compound; symmetry; case; functional; remark; result; experimental value
Al5As7Ga3P; Pm; -; PBEsol; -; "calculated widest gap near the Fermi level 1.235 eV; calculated gap between filled and empty levels 1.235 eV"; -
alpha-B2Mo; -; (11-20) facet, 4.5 Å thick film; r²SCAN+rVV10; doubtful: it includes the strain energy of another functional's geometry; surface energy 2.63 J/m2; -
FeSn; -; (10-11) slab, roughly 8 Å in thickness, outermost Sn sites occupied by Pb; HSE06; -; "density of states within about 0.2 eV of the Fermi level 0.288 states/eV per atom; spin polarisation near the Fermi level 9.36 %; largest spin moment on one atom 3.005 μB"; -
Y3BiO7; P-1; Hf substituting for Bi (site 2 of 2), 1 in 4; mTASK; -; "net spin moment of the cell 1 μB; largest spin moment on one atom 0.439 μB"; -
RbS2Te; P1; -; HSE06; -; mean electron mass 0.88 m_e; -
Pt7Rh2; P-31m; -; PBEsol; -; volume 14.7 Å³/atom; -
Al3Ca3Sn2Zn; P-62m; -; PBEsol; -; lowest optical phonon at the zone centre (negative if imaginary) 88.53 cm⁻¹; -
MnNiO8Se2; P-3m1; V_Se^0 defect, 36 atoms/cell; r²SCAN+rVV10; "not the ground state; doubtful"; net spin moment of the cell 15 μB; -
Ba2O9SrV3; P-3m1; -; r²SCAN+D3(BJ); doubtful: it includes the strain energy of another functional's geometry; energy of formation -3.03 eV/atom; -
ZrTiNbN3; C2/c; -; HSE06; -; density of states within about 0.4 eV of the Fermi level 0.325 states/eV per atom; -
Ag2CaZn2; I4/mmm; -; PET-MAD-S 1.6 (machine-learned potential); -; bulk modulus 58 GPa; -
NaBaHgBi; F-43m; -; mBEEF; doubtful; hole mass (harmonic mean over directions) 0.229 m_e; -
MnRh3Sc2; P-3m1; (11-20) facet, 8.8 Å thick film; PBEsol; -; "mean distance to the nearest neighbour 2.621 Å; distance between the film's outermost nuclei 6.791 Å; shortest distance between two atoms 2.560 Å"; -
AgCNO; Cmcm; -; r2SCAN; -; "calculated widest gap near the Fermi level 2.296 eV; calculated gap between filled and empty levels 2.296 eV"; optical gap = 4.0 eV (optical)
CFe2Ge2ScY; Cm; (010) facet, 3.9 Å thick film; PBEsol; -; density of states within about 0.2 eV of the Fermi level 0.774 states/eV per atom; -
OPoSr2; P4/nmm; V_O^0 defect, 32 atoms/cell; PBEsol; -; "calculated widest gap near the Fermi level 1.361 eV; calculated gap between filled and empty levels 0.000 eV"; -
ScTiCu4GaAl; P4/mmm; Zn substituting for Cu, 1 in 16; SOGGA; doubtful: it includes the strain energy of another functional's geometry; substitution energy 0.26 eV; -
S3Sr; Aea2; -; HSE06; -; volume 25.4 Å³/atom; -
AgCu2AlS4; I-42m; -; SOGGA11; -; density of states within about 0.4 eV of the Fermi level 0.675 states/eV per atom; -
In3Ga2PSb4; R3m; (11-20) surface, 6.6 Å film; r2SCAN; -; "mean distance to the nearest neighbour 2.646 Å; distance between the film's outermost nuclei 5.258 Å; shortest distance between two atoms 2.388 Å"; -
Ge5S3Se3Sn; Cm; -; PET-OMat-S (machine-learned potential); -; "shear modulus (Hill average) 19.01 GPa; Young's modulus (Hill average) 48.02 GPa; highest zone-centre vibration of the computed cell 235.3 cm⁻¹; Poisson's ratio (Hill average) 0.263; longitudinal speed of sound in a polycrystal 3.497 km/s; transverse speed of sound in a polycrystal 1.982 km/s"; -
MgZn2S2Te; Imm2; (100) surface, 6.0 Å film; r²SCAN+D4; -; electron affinity 3.28 eV; -
stishovite (O2Si); P42/mnm; Re_Si defect, 1 of 16 replaced; vdW-DF-cx; -; "net spin moment of the cell 1 μB; largest spin moment on one atom 0.655 μB"; -
BaMg5Pt2; Immm; (010) facet, 4.1 Å thick film; HSE06; -; work function 3.07 eV; -
HfTaS2Se2; Cm; sheet, 1 layer; HSEsol; -; density of states within about 0.2 eV of the Fermi level 0.311 states/eV per atom; -
Ag4Cu3; I4mm; (100) facet, 5.6 Å thick film; r2SCAN; -; "mean distance to the nearest neighbour 2.577 Å; shortest distance between two atoms 2.396 Å"; -
La2YSb2; P4/mbm; neutral Sb vacancy, 30-atom cell; OFR2; -; density of states within about 0.4 eV of the Fermi level 1.018 states/eV per atom; -
LaScPt2Ge2; P-3m1; -; PBEsol; -; "density of states within about 0.2 eV of the Fermi level 0.388 states/eV per atom; shear modulus (Hill average) 56.76 GPa; Young's modulus (Hill average) 147.8 GPa; elastic constant C11 250.3 GPa; elastic constant C12 119.1 GPa; elastic constant C13 65.87 GPa"; -
Hf2C; R-3m; (11-20) surface, 8.1 Å film; PBEsol; -; work function 3.28 eV; -
PdRu4Si5; P4/mmm; -; r2SCAN; -; energy of formation -0.54 eV/atom; -
2H-S2Sn; -; -; HSE06@PBE; -; "calculated widest gap near the Fermi level 2.422 eV; calculated gap between filled and empty levels 2.422 eV"; band gap = 2.21 eV (single crystal, grown by chemical vapor transport)
Ca3GaZn2; P4/mmm; -; PBEsol; -; volume 23.6 Å³/atom; -